Computed values

r²SCAN run on CuFeO2 (I-42d, tetragonal) finished: magnetization M = 0.00 μB/atom; vs expt.: CuFeO2 (delafossite, rhombohedral, R-3m): saturation moment per atom 1.25 μB (powder, in a saturating field, 8 K, pulsed-field magnetization)
optB86b-vdW run on Cs3TlTeS (P2_1/m, monoclinic) finished: magnetization M = 0.00 μB/atom